First-principles data

compound & symmetry & system & functional & volume per atom [A^3/atom] & expt. \\
\hline
Bi2S3 & R-3c & - & DFT (r2SCAN) & 27.8 & Bi2S3 (Pnma): volume 24.91 Å³/atom (diffraction) \\
half-Heusler YNiBi & - & at 4 GPa & DFT-PBEsol & 20.9 & - \\
Sr2SnPbSi & Pm & +2.4% biaxial strain in the (010) plane & HSE12s & 32.8 & - \\
LiScSn$_2$O$_6$ & R3 & -1.2% strain applied along the [0001] axis & r²SCAN+rVV10 & 11.3 & - \\
full-Heusler LuPd$_2$Sn & - & - & DFT-PBEsol & 18.1 & volume 18.34 Å³/atom (diffraction) \\
BaSnS$_3$ & R$\bar{3}$c & - & DFT (r2SCAN) & 25.4 & - \\
ordered Si$_{0.1}$Ge$_{0.9}$ & I$\bar{4}$m2 & +0.8% strain applied along the [110] axis & GFN1-xTB (tight binding) & 24.2 & - \\
BaMgO$_2$ & P4/nmm & - & vdW-DF3-opt2 & 15.2 & - \\
NbPd & Pmma & - & HISS & 15.9 & - \\
CrIn$_4$ & Im$\bar{3}$m & - & GAM & 25.5 & - \\
Si5C3 & R3m & - & hybrid DFT (HSE06) & 12.3 & - \\
Na$_2$Pt & Fm$\bar{3}$m & - & DFT (LDA) & 23.8 & - \\
RhAsTe & P2$_1$3 & - & DFT (r2SCAN) & 19.9 & - \\
W$_8$NbMo & P$\bar{1}$ & - & hybrid DFT (HSE06) & 15.9 & - \\
CaMgZn2Al & I-4m2 & - & r²SCAN+D3(BJ)-ATM & 20.3 & - \\
LiZrIrSi & F$\bar{4}$3m & - & WC & 14.6 & - \\
Cd$_2$AsAt & I$\bar{4}$2d & - & DFT-PBEsol & 34.0 & - \\
Ga2PSb & I-42d & - & DFT (r2SCAN) & 24.1 & - \\
Ca$_6$SnO$_8$ & Fm$\bar{3}$m & - & DFT (LDA) & 13.8 & - \\
GaB$_2$NSb$_2$ & P3m1 & - & DFT (LDA) & 15.9 & - \\
Co$_2$FeGa & P4/mmm & - & DFT-PBEsol & 11.2 & Co2FeGa (Fm-3m): volume 11.80 Å³/atom (diffraction) \\
AgS & C2/m & - & DFT (r2SCAN) & 19.5 & - \\
Sr$_2$Bi$_2$O$_7$ & Imma & - & hybrid DFT (HSE06) & 15.0 & - \\
Ca$_2$Br$_3$F & Pn$\bar{3}$m & - & PET-MAD-S 1.6 (machine-learned potential) & 26.8 & - \\